Simulation summary

We ran WC on Ag2CdSiSSe3 (Cm) and found that its computed band gap is 0.38 eV.
When Ga4BPAs4 (Imm2) (-1% biaxial strain in the (100) plane) is calculated with HSE, the computed band gap is 1.00 eV.
When MnP-type IrSi (Pnma) is calculated with LAK, the computed band gap is 0.00 eV.
When Sc3Ti5C8 (scandium titanium carbide) (R-3m) is calculated with r²SCAN, the computed band gap is 0.00 eV.
When PbH3BrClF (Pnma) (using the SnH3BrClF cell parameters) is calculated with HISS, the computed band gap is 4.72 eV.
We ran GGA-PBEsol on LaSnSbO6 (P-31c) and found that its computed band gap is 3.21 eV.
We ran vdW-DF-C09 on C6H14AgN4O12 (P-1) and found that its computed band gap is 0.00 eV.
When SiSe2 (I-42d) is calculated with HSE06+D3(BJ), the computed band gap is 3.04 eV. When SiSe2 (phase not stated) is measured, the band gap is 2.4 eV.
We ran LDA on KNaTa2O6 (potassium sodium tantalum oxide) (Amm2) (P = 10 GPa) and found that its computed band gap is 2.19 eV.
We ran HSE on Y4CNS2 (P2/m) ((001) plane strained biaxially by +1.6%, remaining dimensions unchanged) and found that its computed band gap is 0.00 eV.
When C28H32HgO9 (C2) is calculated with r2SCAN+D3(BJ), the computed band gap is 2.31 eV.
We ran r²SCAN on Ta2MoMn (Fm-3m) and found that its computed band gap is 0.00 eV.
When C3H9Br2ISe (C2/c) is calculated with HSE, the computed band gap is 3.53 eV.
When C12H30I4N2 (C2/m) is calculated with HSE, the computed band gap is 2.75 eV.
When Sr2CN2F2 (P-3m1) is calculated with HSE, the computed band gap is 4.98 eV.
When In2Ga3N5 (R3m) (+0.5% uniaxial strain along [11-20]) is calculated with GGA-PBEsol, the computed band gap is 0.16 eV. As measured, In2Ga3N5 (alloy, P63mc) has a band gap of 2.05 eV (film, optical transmission).